We ran PBE+D3 on FeBr2 [P-3m1] (remark: D3 may have made this false) and found that its formation energy is -0.46 eV per atom. Experiment gives it a formation enthalpy of -251 kJ/mol, or -0.867 eV/atom (298 K).
When hcp Dy [P63/mmc] is calculated with RPBE, the volume is 33.4 Å³ per atom. As measured, Dy (P63/mmc) has a volume of 31.52 Å³/atom (diffraction).
We ran r²SCANh on CsNbB2O6 [Pmn21] (using the r²SCAN-relaxed structure) and found that its calculated least direct gap is 4.86 eV.
When 1T-ZrS2 [P-3m1] (on the r2SCAN+rVV10 structure) is calculated with r²SCAN+rVV10 with independent particles and HSE06's gap, where absorption reaches 1 per μm (remark: by direct transitions alone, 0.83 eV above the indirect gap), the calculated optical gap is 2.50 eV. As measured, it has a band gap of 1.68 eV (1T octahedral layered).
When Bi2CdS4 [C2/m] (on the r2SCAN+rVV10 structure) is calculated with G0W0@r²SCAN, the calculated least direct gap is 2.18 eV.
We ran PBE0 on CsLu7Se11 [Cmce] and found that its calculated band gap is 3.06 eV.
We ran PBE+D3 on In4Te3 [Pnnm] and found that its calculated least direct gap is 0.11 eV. Experiment gives it a band gap of 0.48 eV (In4Se3 type, orthorhombic, direct).
When barringerite (Fe2P) is calculated with revTPSS, the magnetic moment is 0.99 μB per atom. Measurements on it find a saturation moment per atom of 0.9567 μB (hexagonal Fe2P type, magnetisation).
When SbF3 [Ama2] is calculated with BEEF-vdW, with its ensemble's spread, the formation energy is -2.45 eV per atom. As measured, it has a formation enthalpy of -915.5 kJ/mol (orthorhombic, 298 K).
When ErBiW2O9 [Pnma] is calculated with LAK, the lattice constant a is 31.964 Å, the lattice constant b is 5.667 Å and the lattice constant c is 3.992 Å. Measurements on it find a = 32.112, b = 5.64, c = 3.958 Å (293 K, diffraction, on the paper's own axes).
We ran SCAN on beta-ThSi2 and found that its lattice constant a is 4.088 Å and its lattice constant c is 4.176 Å. As measured, it has a = 4.136, c = 4.126 Å (AlB2 type, high-temperature phase).
When BiVO2(SeO3)2 [P21/c] is calculated with r²SCAN, corrected for spin-orbit coupling, the formation energy is -1.38 eV per atom.
When KCu3S2 [C2/m] is calculated with B3LYP (remark: it relaxed far from the starting structure), the lattice constant a is 15.355 Å, the lattice constant b is 4.048 Å, the lattice constant c is 9.351 Å and the cell angle β is 121.16 degrees. In the lab, it shows a = 14.773, b = 3.946, c = 8.182 Å (single crystal, X-ray diffraction, on the paper's own axes).
We ran PBE0 on Na2MnGe2Se6 [I4/mcm] and found that its formation energy is -0.77 eV per atom.
When marcasite-type RuP2 [Pnnm] is calculated with r²SCANh, the calculated least direct gap is 1.71 eV.
When LaOBr [P4/nmm] is calculated with optB88-vdW, the lattice constant a is 4.154 Å and the lattice constant c is 7.471 Å. As measured, it has a = 4.159, c = 7.392 Å.
When cubic NiO is calculated with DFT-PBEsol, the isotropic shear modulus is 76.2 GPa, the isotropic Young's modulus is 205 GPa, the isotropic Poisson's ratio is 0.347, the elastic constant C11 is 393 GPa, the elastic constant C12 is 138 GPa and the elastic constant C13 is 138 GPa. In the lab, NiO (Fm-3m) shows a shear modulus of 90.8 GPa (at 298 K, from the elastic constants), a Young's modulus of 220 GPa (298 K, fully dense), a Poisson's ratio of 0.28 (single crystal, 298 K), a C11 of 271 GPa (298 K, ultrasonic) and a C12 of 125 GPa.
We ran MS2 on inyoite (CaB3O3(OH)5·4H2O) and found that its elastic constant C33 is 49.0 GPa, its elastic constant C44 is 18.8 GPa and its elastic constant C66 is 14.3 GPa.
We ran MS2 on CeRh3 [Pm-3m] and found that its magnetic moment is 0.00 μB per atom.
We ran PBE0 on Mn2ZnAs2 [P-3m1] and found that its formation energy is -0.37 eV per atom.
When SbAs [R3m] is calculated with DFT (r2SCAN), the lattice constant a is 4.060 Å and the lattice constant c is 11.230 Å. Measurements on it find a = 4.066, c = 10.889 Å (single crystal, 295 K, single-crystal X-ray diffraction).
When Ba2GaSe4 [P21/c] is calculated with r²SCAN-L, the lattice constant a is 13.285 Å, the lattice constant b is 6.466 Å, the lattice constant c is 20.813 Å and the cell angle β is 104.40 degrees. As measured, it has a = 13.239, b = 6.431, c = 20.643 Å (single crystal, single-crystal X-ray diffraction, on the paper's own axes).
When thortveitite-type Mn2P2O7 is calculated with PBE0, the formation energy is -2.33 eV per atom.
We ran vdW-DF-cx on skutterudite CeOs4P12 and found that its bulk modulus is 186 GPa. Measurements on it find a bulk modulus of 150 GPa (filled skutterudite, LaFe4P12 type, x-ray diffraction).